Computed values

Task: estimate the SOGGA result for Ga2Fe2YC (P4/mmm, #123) (ε_biax = -1.5% in the (001) plane).
Answer: volume 12.9 Å3/atom

Task: estimate the PBEsol result for RuLa2Se (R-3m, #166) (remark: doubtful).
Answer: mean carrier speed at the Fermi energy 1.905 10⁵ m/s

Q: What does r2SCAN+D3(BJ) give for RhZnScO4 (Imma, #74)?
A: The calculated E_g is 1.17 eV.

Q: What does r2SCAN give for Y6C3Se2S (C2/m, #12)?
A: The volume is 19.8 Å3/atom.

Q: What does SCAN give for ordered Sc0.5In0.5N (Pmmn, #59) (remark: doubtful: it includes the strain energy of another functional's geometry)?
A: The formation energy from the elements is -1.04 eV per atom.

As measured, Sb2O3 (senarmontite, Fd-3m) has a band gap of 4.2 eV.
Q: What does PBEsol give for Sb2O3 (P31c)?
A: The calculated E_g is 1.66 eV.

Q: What does PBEsol give for MoNbSi (Fmmm, #69)?
A: The volume is 15.1 Å3/atom.

Q: What does HSE06 give for CuCdZn5Se7 (R3m)?
A: The DOS near E_F (about ±0.4 eV) is 0.182 states/eV per atom.

Task: estimate the SG4 result for Pd7Sr (Fm-3m, #225).
Answer: ν (Hill average) 0.356, polycrystalline longitudinal sound velocity 4.410 km/s, shear sound speed (polycrystalline) 2.085 km/s and Θ_D (elastic) 277.5 K

Task: estimate the r2SCAN result for AuCo2Fe2Ti (Imm2, #44) (remark: doubtful).
Answer: volume 13.1 Å3/atom

As measured, SnSe (Pnma) has a formation enthalpy of -89.96 kJ/mol.
Q: What does r2SCAN+rVV10 give for SnSe (tin monoselenide) (P3m1, #156)?
A: The formation energy from the elements is -0.38 eV per atom.

Q: What does LDA give for InPd3 (Pm-3m, #221) (under uniaxial strain of +0.8% in the [110] direction)?
A: The DOS near E_F (about ±0.2 eV) is 0.852 states/eV per atom and the mean carrier speed at the Fermi energy is 3.415 10⁵ m/s.

Experimentally, unstrained TaS2 (phase not stated) has a density of 6.86 g/cm³.
Q: What does r2SCAN+D3(BJ) give for TaS2 (tantalum disulfide) (R-3m, #166) (ε_biax = -0.8% in the (0001) plane)?
A: The lattice parameter a is 3.335 Å, the cell length c is 18.18 Å, the density ρ is 6.970 g cm⁻³, the avg. NN distance r_NN is 2.459 Å, the shortest S–X distance (X in the first shell) is 2.459 Å and the longest center-to-vertex distance in the S coordination polyhedron is 2.459 Å.

Task: estimate the r2SCAN result for ordered Ga0.25Al0.75Sb (P-4m2, #115).
Answer: lowest optical phonon frequency at Γ (imaginary shown as negative) 56.75 cm-1, direction-averaged lattice contribution to the thermal conductivity at 300 K 41.36 W/(m K), in-plane (⊥ c) lattice thermal conductivity at 300 K 42.89 W/(m K), κ_ph ∥ c at 300 K 38.31 W/(m K) and average lattice thermal conductivity of the isotopically pure crystal at 300 K 42.37 W/(m K)

Q: What does LDA give for BaTa2O6 (barium metatantalate) (P-31m, #162) (remark: doubtful: it includes the strain energy of another functional's geometry)?
A: The formation energy from the elements is -3.32 eV per atom.

Q: What does r2SCAN+rVV10 give for CoTeI (Pmmn, #59) (at 2 gigapascals)?
A: The longest center-to-vertex distance in the Co coordination polyhedron is 2.571 Å and the relative volume change is -6.468 %.

Task: estimate the HSE06 result for CaLaIn4 (Imm2) (-3% uniaxial strain along [100]).
Answer: DOS near E_F (about ±0.2 eV) 0.428 states/eV per atom, strain energy per atom 5.595 meV per atom and stress along the uniaxial loading direction (positive for tension) -2.225 GPa

Q: What does r2SCAN give for ZnHg3S3Te (Pm, #6)?
A: The lowest optical phonon frequency at Γ (imaginary shown as negative) is 21.79 cm-1.

Q: What does PET-OMAD-S (machine-learned potential) give for ordered Sn0.25Si0.75 (P-3m1, #164) (under uniaxial strain of +3% in the [0001] direction)?
A: The direction-averaged lattice contribution to the thermal conductivity at 300 K is 33.24 W/(m K), the in-plane (⊥ c) lattice thermal conductivity at 300 K is 39.06 W/(m K), the κ_ph ∥ c at 300 K is 21.60 W/(m K) and the average lattice thermal conductivity of the isotopically pure crystal at 300 K is 36.77 W/(m K).

Q: What does PET-MAD-S 1.6 (machine-learned potential) give for Sn2YN3 (I4/mmm, #139) (remark: without LO-TO splitting)?
A: The top zone-centre optical mode is 431 cm-1.

Q: What does PBEsol give for ZrPd5Ga (P4/mmm)?
A: The DOS near E_F (about ±0.2 eV) is 0.173 states/eV per atom, the Hill shear modulus is 71.85 GPa, the Young's modulus (Voigt–Reuss–Hill average) is 189.6 GPa, the elastic tensor component C11 is 249.6 GPa, the elastic tensor component C12 is 140.9 GPa and the elastic tensor component C13 is 139.7 GPa.

Task: estimate the MACE-MPA-0 (machine-learned potential) result for SnAlO3 (P-31m, #162).
Answer: lowest optical phonon frequency at Γ (imaginary shown as negative) -80.31 cm-1

Q: What does PBEsol give for IrAgS2 (R-3m, #166) (remark: doubtful)?
A: The static dielectric constant κ is 13.0.

Task: estimate the HSE06 result for AgCoS2 (C2/m).
Answer: highest phonon frequency at q = 0 for the cell used in the calculation 439.7 cm-1